{"formula": "Y4SeS2 (10-11) surface", "sg": "#166", "case": "film thickness 16.6 Å", "xc": "BEEF-vdW", "remark": "doubtful: it includes the strain energy of another functional's geometry", "surface energy γ [J/m^2]": 1.07}
{"formula": "Tl2LaAcTe3Se", "sg": "#6", "xc": "GGA-PBEsol", "electron band mass [mₑ]": 0.67}
{"formula": "scheelite-type barium tungsten oxide", "sg": "#88", "expt.": "bulk modulus 52 GPa (scheelite, 300 K, powder x-ray diffraction under pressure)", "xc": "r²SCAN", "incompressibility [GPa]": 63}
{"formula": "Y6SbP2S3", "sg": "P-1", "case": "Se substituting for S (site 2 of 2), 1 in 9", "xc": "r²SCAN+D3(BJ)", "N(E) within ~0.4 eV of EF [states/eV per atom]": 0.304}
{"formula": "Au3Sb2", "sg": "#166", "case": "substitutional As on the Sb site, 1/14 substitution", "xc": "OFR2", "N(E) within ~0.4 eV of EF [states/eV per atom]": 0.445}
{"formula": "PtSn2TiS8", "sg": "#10", "case": "neutral S vacancy (next to 1 Pt and 2 Sn), 24 atoms per supercell, pure elements as reference", "xc": "HSE06+D3(BJ)", "remark": "doubtful: it includes the strain energy of another functional's geometry", "formation energy [eV]": 1.98}
{"formula": "TlLiSe2", "sg": "#122", "xc": "HSE", "cell length a [Å]": 6.018, "c-axis length [Å]": 12.02, "crystallographic density Dx [g/cc]": 5.634, "avg. NN distance rNN [Å]": 2.580, "smallest interatomic separation [Å]": 2.554}
{"formula": "nickel(IV) oxide", "case": "substitutional F on the O site in a sheet, 1/24 substitution", "xc": "r²SCAN", "remark": "doubtful", "electron affinity [eV]": 7.26}